DFT results

HSEsol predicts that barite (BaSO₄) has an elastic constant C33 of 113 GPa, an elastic constant C44 of 3.7 GPa and an elastic constant C66 of 23.1 GPa.
r2SCAN+D3 predicts that Ti₂Yb₂O₇ [Fd3̄m, No. 227] has an elastic constant C33 of 372 GPa, an elastic constant C44 of 106 GPa and an elastic constant C66 of 106 GPa.
G₀W₀@r2SCAN gives 1T-ZrS₂ [P3̄m1, No. 164] (at the r2SCAN+rVV10 geometry) a computed smallest direct gap of 2.61 eV.
r2SCAN predicts that theta-Al₂Cu [I4/mcm, No. 140] has an E_f of -0.16 eV per atom. When it is measured, the formation enthalpy is -9.75 kcal/mol (298 K).
r2SCAN+rVV10 predicts that Ca₄GdO₁₀B₃ [Cm, No. 8] has a volume of 12.4 Å^3/atom. Experimentally, Ca4GdO10B3 (Cm) has a volume of 12.49 Å³/atom (diffraction).
rVV10 gives BaV₂O₆·H₂O [P2₁2₁2₁, No. 19] an E_f of -2.37 eV per atom.
PET-OMat (a learned potential that was trained on PBE), at its own relaxed structure and not DFT's predicts that AlB2-type HfB₂ [P6/mmm, No. 191] has an E_f of -1.00 eV per atom. In the lab, it shows a formation enthalpy of -80 kcal/mol (298 K).
optB88-vdW predicts that Ti2CS [P63/mmc] has an aggregate shear modulus of 133 GPa, a polycrystalline elastic modulus E of 322 GPa, an aggregate Poisson's ratio of 0.205, an elastic constant C11 of 333 GPa, an elastic constant C12 of 98.4 GPa and an elastic constant C13 of 104 GPa. In the lab, Ti2CS (P63/mmc) shows a shear modulus of 129 GPa (polycrystal, sound velocity), a Young's modulus of 290 GPa (hexagonal 211 MAX phase, ceramic, 300 K, ultrasonic echo-pulse) and a Poisson's ratio of 0.16 (ultrasonic pulse-echo sound velocities).